Compound	Space group	System	Method	Calculated bandgap [eV]	measured
CuAuCdGeS₃Te	P1, triclinic	pressurized to 2 GPa	r2SCAN	0.60	-
chalcopyrite AgGaSe₂	-	-	HISS	1.83	band gap = 1.83 eV (polycrystal, 10 K, photoluminescence)
GeSc₂Te₄	R3̄m, rhombohedral	-	DD-RSH-CAM	1.12	-
CuGaCl4	I-4	+1% biaxial strain in the (001) plane	HSE06	3.92	-
LiAg₂Al₃O₆	C2/m, monoclinic	-	PBEsol	2.05	-
BaScAuTe3	P21/m	-	B1WC	0.79	-
AlSeCl	P1̄, triclinic	-	HSE06+D3	4.44	-
K2Ca2IBr5	P1	-	HSE06	5.39	-
Se	Cmcm, orthorhombic	-	r²SCAN+D3(BJ)	0.93	Se (phase not stated): band gap = 1.86 eV (single crystal, indirect)
ordered CuAlSe₀.₅S₀.₅Te	C2, monoclinic	-	HISS	2.31	-
orthorhombic perovskite BiInO₃	Pna2₁, orthorhombic	+1% (010) biaxial strain	HSE06	4.24	-
scheelite ScVO₄	-	-	r2SCAN	2.73	ScVO4 (I41/amd): optical gap = 3.49 eV (77 K, lowest band of the luminescence excitation spectrum)
Ti₂TaAl₅	Pmmm, orthorhombic	-	HSE12s	0.00	-
GaAl3N4	Amm2	+2% uniaxial strain along [100]	DD-RSH-CAM	5.22	Al0.75Ga0.25N (alloy, wurtzite, P63mc): band gap = 5.25 eV (film, 300 K, deep-UV photoluminescence)
antifluorite Li₂Te	Fm3̄m, cubic	-	LC-ωPBE	7.33	-
Hg₅BeSe₂Te₄	P3m1, trigonal	-	HSE06	0.00	-
ordered Cd₀.₈Mg₀.₂Se	I4̄m2, tetragonal	-	DD-RSH-CAM	2.27	-
ordered In₀.₂₅Ga₀.₂₅Al₀.₅P₀.₅Sb₀.₅	P2, monoclinic	+1.2% (001) biaxial strain	PBEsol	0.23	-
CaTlO₆Br	P312, trigonal	keeping the CaTlO₆I lattice	LDA	0.16	-
YPt₄CuGa₂	P4/mmm, tetragonal	keeping the YRh₄CuGa₂ lattice	MS0	0.00	-
thortveitite (Sc₂Si₂O₇)	-	-	r²SCAN+rVV10	4.97	-
InAu2Sb	Pmmm	-	PBEsol+SOC	0.00	-
AgCuSn	Pmc21	-	HISS	0.00	-
tetragonal Ag₂CdI₄	I4̄2m, tetragonal	-	B3LYP+SOC	2.86	-
3R-WS₂	R3m, rhombohedral	shear strain of +1.5% between the [11̄00] and [112̄0] directions	DD-r²SCANH	1.55	unstrained WS2 (3R, R3m): optical gap = 2.07 eV
In₂Ga₃N₃Sb₂	R3m, rhombohedral	-	HSE06	0.00	-
TiOsGa₂	F4̄3m, cubic	-	r2SCAN	0.00	-
SnGeSi₄	P3m1, trigonal	pressurized to 8 GPa	PBEsol	0.00	-
t-ZrO₂	-	under uniaxial strain of +3% in the [100] direction	PBEsol	3.85	unstrained ZrO2 (tetragonal, P42/nmc): band gap = 5.8 eV
ordered MgS₀.₂₅Se₀.₇₅	Cm, monoclinic	-	HSE06	3.74	-
CaAlGa3O7	P1	-	B1WC	4.55	-
TiMoRu₃Co₃	P4̄m2, tetragonal	-	HSE06	0.00	-